Formula & Symmetry & Case & Theory & Remark & Volume [Å3/atom] & lab value \\
\hline
CrB-type vanadium monoboride & Cmcm & -1.5% [010] uniaxial strain & DFT (r2SCAN) & - & 8.9 & unstrained VB (Cmcm): volume 9.43 Å³/atom (diffraction) \\
CoNi3Se4 & P-43m & -1% biaxial strain parallel to (110) & DFT (r2SCAN) & - & 18.4 & - \\
V3Mo2 & R-3m & +1.5% [11-20] uniaxial strain & DFT-PBEsol & - & 13.9 & - \\
TaAgZn6 & P4/mmm & - & DFT (r2SCAN) & - & 14.9 & - \\
Ta5W4Al & P4/mmm & - & hybrid DFT (HSE06) & - & 16.7 & - \\
FeCo7 & Fm-3m & - & MEAM (force field) & - & 11.2 & - \\
Mn2CoGe & P4/mmm & +1.5% biaxial strain parallel to (001) & hybrid DFT (HSE06) & doubtful: it relaxed to a cell whose proportions differ from the given one's by over 8% & 15.2 & - \\
HfZrTiSiSe8 & I-4 & - & DFT-PBEsol & - & 21.9 & - \\
Sb4Se3 & R-3m & -3% biaxial strain parallel to (0001) & r2SCAN+D3(BJ) & - & 28.1 & - \\
rock-salt silver(I) chloride & Fm-3m & - & vdW-DF2 & - & 23.8 & volume 21.33 Å³/atom (diffraction) \\
MnNi2 & C2/m & +2.25% [010] uniaxial strain & DFT-PBEsol & - & 10.9 & - \\
Cd3MnS3Se & P4/mmm & - & DFT-PBEsol & not the ground state & 19.8 & - \\
Ag2GeS2Te & Imm2 & - & hybrid DFT (HSE06) & - & 25.5 & - \\
Pt5CuP & P4/mmm & -2.4% [100] uniaxial strain & BEEF-vdW & - & 15.4 & - \\
CdSc2Zr & P4/mmm & - & DFT-PBEsol & - & 21.8 & - \\
calcium pyrotantalate & C2/m & - & hybrid DFT (HSE06) & - & 16.2 & Ca2Ta2O7 (Fd-3m): volume 12.67 Å³/atom (diffraction) \\